Computed values

Nb₃Ni₂Os₇ [P4/mmm, #123] | DFT (r2SCAN) | V/N 14.3 Å³ per atom
Ni2ScSbO6 [R3] | a Pourbaix diagram (r²SCAN+U, with tabulated energies of ions and oxides) | maximum percentage of non-O, non-H atoms lost to dissolution or gas evolution at pH 14 from 0.6 to 1.5 V 75 % | volume ratio of oxygen-containing solid products to the parent phase at its least stable potential between 0.6 and 1.5 V at pH 14 0.8 | maximum Pourbaix decomposition energy at pH 14 from 0.6 to 1.5 V 0.10 eV per atom